First-principles data

1. Pb4SSe3 in I4/mmm: GFN1-xTB (tight binding) highest zone-centre vibration of the computed cell 240.9 cm⁻¹, energy relative to the P4/mmm order 1.274 meV/atom
2. monoclinic ordered Zr0.5Ti0.5O2 in P2/c, (001) plane strained biaxially by +1.2%: rigid-ion Morse (force field) energy relative to the unstrained cell 4.080 meV/atom, mean in-plane stress, positive in tension 4.188 GPa
3. cubic hafnium oxide in Fm-3m, at the lattice parameters of CeO2: LDA shear modulus (Hill average) 55.72 GPa, Young's modulus (Hill average) 140.5 GPa, elastic constant C11 345.4 GPa, elastic constant C12 -25.68 GPa, elastic constant C44 17.15 GPa; vs observed: unstrained HfO2 (P21/c): shear modulus 109.2 GPa (powder, sonic resonance at room temperature); unstrained HfO2 (phase not stated): Young's modulus 220 GPa
4. HfZrN2 in P4/nmm, on the lattice of HfTiN2: LDA density of states within about 0.2 eV of the Fermi level 0.276 states/eV per atom
5. CaZnHf2O6 in P4/mmm: MACE-MPA-0 (machine-learned potential) volume 13.6 Å³/atom
6. Sr3CaF8 in Pm-3m: PET-MAD-S 1.6 (machine-learned potential) volume 15.5 Å³/atom
7. cubic thallium in Fm-3m: LDA density of states within about 0.2 eV of the Fermi level 0.541 states/eV per atom, Drude plasma energy (mean over directions) 9.426 eV, resistivity times mean free path, ρλ (mean over directions) 7.752 10⁻¹⁶ Ω m²
8. hexagonal boron nitride in P-6m2: r²SCAN (remark: doubtful: it includes the strain energy of another functional's geometry) energy relative to the P63/mmc structure 2776 meV/atom
9. fluorite-type nickel disilicide: PW91 density of states at the Fermi level 0.288 states/eV per atom, mean Fermi velocity 6.763 10⁵ m/s
10. ZrW2 in Fd-3m, -1.2% uniaxial strain along [111]: EAM (force field) volume 18.4 Å³/atom; vs observed: unstrained ZrW2 (Fd-3m): volume 18.36 Å³/atom (diffraction)
11. orthorhombic ordered Ta0.5Nb1.5CN in Pmm2, (100) plane strained biaxially by -0.75%: GGA-PBE volume 10.8 Å³/atom
12. PdNiGe2 in P21/m, +1.5% biaxial strain in the (010) plane: GGA-PBEsol density of states within about 0.2 eV of the Fermi level 0.359 states/eV per atom, energy relative to the unstrained cell 2.676 meV/atom, mean in-plane stress, positive in tension 1.563 GPa
13. hcp rhenium in P63/mmc, (11-20) plane strained biaxially by +2%: GGA-PBE strain normal to the (11-20) plane -1.471 %
14. MoWO6 in P4mm, +2.25% biaxial strain in the (001) plane, other dimensions held: LAK theoretical band gap 0.53 eV
15. MgZnO2 in P3m1, -1.5% biaxial strain in the (0001) plane: GW (G0W0 from PBEsol) theoretical smallest direct gap 3.618 eV; vs observed: MgZnO2 (alloy, P63mc): band gap 4.5 eV (film)
16. tetragonal TiVO4 in I-4m2: GGA-PBE largest spin moment on one atom 0.977 μB